DFT results

InAlN2 [Pm]
functional: PET-OMat-S (machine-learned potential)
volume: 10.8 Å³/atom

rhombohedral Hg$_4$ZnSeTe$_4$ [R3m]
functional: Stillinger-Weber (force field)
volume: 31.4 Å³/atom

cubic CaRuO$_3$ [Pm$\bar{3}$m]
functional: LDA
density of states within about 0.2 eV of the Fermi level: 0.764 states/eV per atom
spin polarisation near the Fermi level: 14.99 %
largest spin moment on one atom: 0.714 μB

tetragonal ScZn$_2$ [I4$_1$/amd]
functional: PBEsol
density of states within about 0.4 eV of the Fermi level: 0.646 states/eV per atom

tetragonal ZrVCN [P4/mmm]
functional: PBEsol
remark: doubtful
formation energy: -0.92 eV/atom

double perovskite Ba$_2$MgWO$_6$, ε_[001] = -1.5%, uniaxial
functional: PBE
remark: without LO-TO splitting
highest zone-center phonon: 786 cm-1
expt.: unstrained Ba2MgWO6 (Fm-3m): highest zone-centre phonon 812 cm⁻¹ (powder, Raman)

cubic Mg$_3$ZnSe$_4$ [P$\bar{4}$3m]
functional: AM05
remark: without LO-TO splitting
highest zone-center phonon: 319 cm-1

Mo$_3$AlC$_2$ MAX phase, -1.2% isotropic strain within the (0001) plane
functional: PBEsol
density of states within about 0.4 eV of the Fermi level: 0.731 states/eV per atom
energy relative to the unstrained cell: 4.301 meV/atom
mean in-plane stress, positive in tension: -4.412 GPa